First-principles data

Mn6ZnGeC2 [P4/mmm] (+1% uniaxial strain along [001]) was studied in r2SCAN, where its net moment equals 1.26 μB/atom.
Na2CuO2 [Immm] was studied in PBE, where its net moment equals 0.19 μB/atom.
Within r2SCAN+rVV10, GdCoNi4 [Cmmm] is found to have a net moment of 1.71 μB/atom.
Within WC, Fe6PdNi [P4/mmm] is found to have a net moment of 2.08 μB/atom.
Within HSEsol, NaMnVF6 [P42nm] ((001)-plane biaxial strain: +1%) is found to have a net moment of 0.78 μB/atom.
Within r2SCAN, MgCrNiO4 [Pmmn] is found to have a net moment of 0.57 μB/atom.
Within PBEsol, VNbO4 [P-4m2] is found to have a net moment of 0.33 μB/atom.
MnNiBi2 [P-3m1] was studied in PBE, where its net moment equals 1.01 μB/atom.
CuVSSe [Pmm2] ((001)-plane biaxial strain: +0.5%) was studied in PBEsol, where its net moment equals 0.50 μB/atom.
Within PBEsol, MnFe2NiB2 [Cmm2] is found to have a net moment of 0.71 μB/atom.
L21 MnFe2Al was studied in r2SCAN (remark: not the ground state), where its net moment equals 1.59 μB/atom. As measured, it has a saturation moment per atom of 0.33 μB (spontaneous magnetisation).
Within PBEsol, BaSrMn2O5 [Pmc21] (spins ferromagnetic) is found to have a net moment of 0.89 μB/atom.
Within WC, CuCo [P-6m2] (on the lattice of RhCo) is found to have a net moment of 0.90 μB/atom.
Mn6InGaC2 [P4/mmm] was studied in PBE, where its net moment equals 0.97 μB/atom.
CoIrPt2CuAl5 [Pm] was studied in revTPSS, where its net moment equals 0.05 μB/atom.
Within LDA, CrZrO3 [Pnma] (remark: not the ground state) is found to have a net moment of 0.80 μB/atom.
Within LDA, Fe3AlH [Pm-3m] is found to have a net moment of 1.23 μB/atom.
Co21Pd6Au [P4/mmm] was studied in PBE, where its net moment equals 1.40 μB/atom.
Ba2GdB16C2 [P4/mmm] was studied in PBE+U, where its net moment equals 0.35 μB/atom.
normal spinel ZnFe2O4 (alternating spin-up and spin-down (001) planes) was studied in PBEsol (remark: doubtful), where its net moment equals 0.00 μB/atom.
Within PBEsol, EuZnSi [Immm] ((100)-plane biaxial strain: -1.6%) is found to have a net moment of 2.32 μB/atom.
Within r2SCAN, CdMnTe2 [Cmmm] (+2% biaxial strain in the (100) plane) is found to have a net moment of 0.00 μB/atom.
CuMnSe2 [R-3m] was studied in PBE, where its net moment equals 1.00 μB/atom.
Co4NiAl5 [P4/m] (-3.6% biaxial strain in the (001) plane, other dimensions held) was studied in PW91, where its net moment equals 0.08 μB/atom.
CrN [Fm-3m] (cell parameters taken from NbN) was studied in MS2, where its net moment equals 1.50 μB/atom.
Co2Ni2SiGe [Pm] was studied in PBE, where its net moment equals 0.16 μB/atom.
Within PBE+D3(BJ), GaVTe4 [P2/m] (under uniaxial strain of -0.5% in the [001] direction) is found to have a net moment of 0.00 μB/atom.
Co8Sb3As [P4mm] (spins ferromagnetic) was studied in optB86b-vdW, where its net moment equals 0.49 μB/atom.
Within LDA, FePt3 [P4/mmm] is found to have a net moment of 0.00 μB/atom. When FePt3 (disordered fcc, Fm-3m) is measured, the saturation moment per atom is 1 μB (disordered by cold working, low temperature).
Within PBEsol, BaMn2HfO6 [R3] is found to have a net moment of 0.20 μB/atom.
LaMn2Ge2 [I4/mmm] (ferromagnetic order) was studied in revPBE, where its net moment equals 0.77 μB/atom. In experiments on LaMn2Ge2 (ThCr2Si2 type, I4/mmm), the saturation moment per atom is 0.6 μB (powder, 4.2 K, at 20 kOe, Faraday method).
Li2Ti2CrO7 [P21/m] was studied in r2SCAN, where its net moment equals 0.17 μB/atom.